formula & symmetry & method & mean atomic volume of the MLFF-optimized structure [Å³ per atom] & E$_f$ (MLIP energies, MLIP-relaxed geometries) [eV/atom] & machine-learned force field energy above the hull of competing phases at MLFF-optimised geometries [meV atom⁻¹] & observed \\
\hline
CrF$_3$ & R$\bar{3}$ & the learned potential PET-OMATPES, at its own relaxed structure and not DFT's & 12.66 & -3.037 & 98 & CrF3 (R-3c): formation enthalpy -265.2 kcal/mol (298 K) \\
Ba$_2$Nb$_2$O$_5$ & P2$_1$ & the learned potential PET-MAD, at its own relaxed structure and not DFT's & 16.83 & -2.806 & 121 & - \\
CaNiN$_2$ & P1 & the learned potential PET-OMATPES, at its own relaxed structure and not DFT's & 17.29 & -0.351 & 203 & - \\
TiW & P4/nmm & the learned potential PET-MAD, at its own relaxed structure and not DFT's & 16.53 & -0.075 & 35 & - \\
CeTiGe$_3$ & Pbcm & the learned potential PET-OMATPES, at its own relaxed structure and not DFT's & 20.64 & -0.517 & 213 & - \\
Be2GeO4 & Pna21 & the learned potential PET-MAD, at its own relaxed structure and not DFT's & 9.22 & -2.452 & 51 & - \\
Cu$_2$SnO$_5$ & P2 & the learned potential PET-MAD, at its own relaxed structure and not DFT's & 10.64 & -0.972 & 126 & - \\
HfF$_4$ & I4$_1$/a & the learned potential PET-MAD, at its own relaxed structure and not DFT's & 12.17 & -4.041 & 42 & HfF4 (C2/c): volume 11.89 Å³/atom (diffraction); HfF4 (monoclinic, C2/c): formation enthalpy -461.4 kcal/mol, or -4.002 eV/atom (298 K) \\